{"formula": "K2NaAlF6", "sg": "Fm-3m", "case": "-0.75% biaxial strain in the (111) plane", "xc": "LDA", "average volume per atom [Å^3/atom]": 12.2, "experiment": "unstrained K2NaAlF6 (Fm-3m): volume = 13.36 Å³/atom (diffraction)"}
{"formula": "Hg2 Pb1 Te4 Zn1", "sg": "Amm2", "xc": "MACE-MPA-0 (machine-learned potential)", "average volume per atom [Å^3/atom]": 38.2}
{"formula": "B1 In1 P2", "sg": "R3m", "xc": "PBE+D3", "average volume per atom [Å^3/atom]": 18.2}
{"formula": "W2RuIrO8", "sg": "Cmm2", "xc": "AM05", "average volume per atom [Å^3/atom]": 10.9}